DFT results

compound & symmetry & functional & result & lab value \\
\hline
TiSb2 & I4/mcm & DFT (r2SCAN) & calculated band gap 0.00 eV & - \\
Ba₃In₂O₅Cl₂ & I4/mmm & hybrid DFT (HSE06) & calculated Eg (direct) 3.97 eV & - \\
Li₃TaSe₄ & P4̄3m & DFT (PBE) & heat of formation -1.05 eV/atom & - \\
calcium carbide-II & C2/c & hybrid DFT (HSE06) & net spin moment 0.00 μB/atom & - \\
Na₅Co₃Mn₂O₁₀ & C2/m & DFT (r2SCAN) & calculated band gap 0.96 eV & - \\
bismuth telluroiodide & Pnma & hybrid DFT (HSE06) & calculated Eg (direct) 1.70 eV & BiTeI (P-3m1): band gap 0.38 eV \\
K₂AgVSe₄ & Fddd & r2SCAN+rVV10 & heat of formation -0.95 eV/atom & - \\
Li₂In₂SiS₆ & Cc & r2SCANh & calculated band gap 3.30 eV & band gap 3.61 eV \\
FeRh₃ & P6₃/mmc & DFT (r2SCAN) & net spin moment 0.00 μB/atom & - \\
BiTeBr & P63mc & r2SCAN+D4 & heat of formation -0.55 eV/atom & BiTeBr (P3m1): formation enthalpy -127.2 kJ/mol, or -0.4394 eV/atom (298 K, from decomposition vapour pressure data) \\
Pt5SbTe4 & R3m & DFT (r2SCAN) & volume per atom 23.3 Å^3/atom & - \\
CuZn₂AlPo₄ & I4̄2m & r2SCAN+rVV10 & D_calc 7.17 g/cc; ΔE vs. competing phases 48 meV per atom; atomisation energy per atom 2.82 eV/atom & - \\
BaBiO₂I & Cmcm & an optimally tuned hybrid with spin-orbit coupling & calculated band gap 4.91 eV & - \\
Sr₂EuWO₆ & P2₁/c & DFT (r2SCAN) & site magnetic moment (max.) 6.47 Bohr magnetons; μ0M 0.56 T; spin polarization ratio at the Fermi energy (absolute value) 100 %; E(lowest non-FM order) − E(FM) 9 meV per magnetic atom & - \\
CsCl-type VTc & - & DFT (r2SCAN) & shear modulus μ 137 GPa; elastic modulus 352 GPa & - \\
NbRhBe₄ & Cmmm & DFT (r2SCAN) & heat of formation -0.30 eV/atom & - \\